Calculated properties

At the r2SCAN+rVV10 level, HfSn2O4 [P42/mbc] shows a formation energy of -2.4 eV per atom.
According to r²SCAN, monoclinic RuTaO4 (ruthenium tantalum oxide) [#12] (spin-unpolarized) has a formation energy of -2.1 eV per atom.
At the r2SCAN+U level, triclinic Fe2B2O5 [#2] shows a formation energy of -2.2 eV per atom.
At the r2SCAN+rVV10 level, La3SnS6 [Cmc21] shows a formation energy of -2.0 eV per atom.
At the r²SCAN level, orthorhombic Mg-Ga compound Mg5Ga6 [#65] shows a formation energy of -0.1 eV per atom.
According to r²SCAN, tetragonal La-Hf-Rh compound LaHfRh [#139] has a formation energy of -0.6 eV per atom.
According to HSE, Sr2GaSbO6 [R-3] has a formation energy of -2.3 eV per atom.
According to r²SCAN, tetragonal Pd-Cu compound PdCu8 [#139] has a formation energy of 0.0 eV per atom.
According to rev-vdW-DF2, trigonal Y3C2 (yttrium carbide) [#164] has a formation energy of -0.4 eV per atom.
According to r2SCAN+rVV10, orthorhombic Ca2Si has a formation energy of -0.6 eV per atom. Measurements on Ca2Si (Pnma) find a formation enthalpy of -168 kJ/mol (powder, 298 K, Knudsen effusion mass spectrometry and microbalance).
According to r²SCAN, tetragonal Sc-Mn-Al compound ScMn4Al8 [#139] has a formation energy of -0.3 eV per atom.
At the HSEsol level, Cs2ZnTiS4 [Fddd] shows a formation energy of -1.4 eV per atom.
According to GGA-PBEsol, monoclinic Pd-Ag-Bi compound Pd3AgBi [#11] has a formation energy of -0.2 eV per atom.
According to r²SCAN, Zr3GaO [Cmcm] has a formation energy of -1.5 eV per atom.
At the r²SCAN level, tetragonal Zr-Pd-In compound Zr2Pd2In [#127] shows a formation energy of -0.7 eV per atom.
At the r2SCAN+rVV10 level, wurtzite-stannite Ag2HgSnSe4 shows a formation energy of -0.3 eV per atom.
According to r²SCAN, ErMnSi [Pnma] has a formation energy of -0.7 eV per atom.
According to r²SCAN, tetragonal Zr-Pt-Ga compound ZrPt6Ga [#123] has a formation energy of -0.8 eV per atom.
At the r²SCAN level, rhombohedral Nb5Al2C3 (niobium aluminum carbide) [#166] shows a formation energy of -0.6 eV per atom.
At the r2SCAN+rVV10 level, tetragonal Ta3Mo3N4 (tantalum molybdenum nitride) [#99] shows a formation energy of -0.9 eV per atom.
According to r²SCAN, orthorhombic Mn3Al2B2 (manganese aluminum boride) [#65] has a formation energy of -0.3 eV per atom.
At the r²SCAN level, cubic Sc-Rh-In compound Sc2RhIn [#225] shows a formation energy of -0.7 eV per atom.
At the r²SCAN level, rhombohedral Mg4HgSe5 (magnesium mercury selenide) [#160] shows a formation energy of -1.2 eV per atom.
According to r2SCAN+rVV10, tetragonal Ag2ZnGeS4 [#121] has a formation energy of -0.4 eV per atom. As measured, Ag2ZnGeS4 (phase not stated) has a formation enthalpy of -448.9 kJ/mol (298.15 K, from equilibrium with GeS, Ge and ZnS, extrapolated from about 500 K, EMF of galvanic cells).